Crystal, Space group, Case, experiment, Method, Result
RuRh, No. 156, -, -, MACE-MPA-0 (machine-learned potential), mean atomic volume 13.9 Å³ per atom
ZrCuHg2, No. 216, "biaxial ε∥ = +3%, (001) plane", unstrained ZrCuHg2 (F-43m): volume 21.07 Å³/atom (diffraction), PBE, mean atomic volume 19.5 Å³ per atom
SnPtS4, -, "isolated sheet, in-plane strain: +1.2%, biaxial", -, SevenNet-l3i5+D3(BJ) (machine-learned potential), total energy per atom referenced to zero strain 2.726 meV per atom; mean in-plane stress (σxx + σyy)/2 (negative in compression) 0.968 N/m
wurtzite InN, P63mc, -0.5% uniaxial strain along [0001], -, PBEsol, average Poisson strain 0.141 %